[PET-OMat-S (machine-learned potential)] monoclinic Co₂NiPt₃ (No. 12), -0.5% isotropic strain within the (001) plane: average volume per atom = 13 A^3/atom
[PET-OMat-S (machine-learned potential)] hexagonal MgS (No. 186): average volume per atom = 23 A^3/atom; vs measured: MgS (Fm-3m): volume 17.61 Å³/atom (diffraction)
[PBE] tetragonal ordered Sn₀.₁₂₅Si₀.₃₇₅Ge₀.₅ (No. 121): average volume per atom = 24 A^3/atom
[AM05] Mg2CdZnO4 (Pm), +1.6% biaxial strain in the (001) plane: average volume per atom = 13 A^3/atom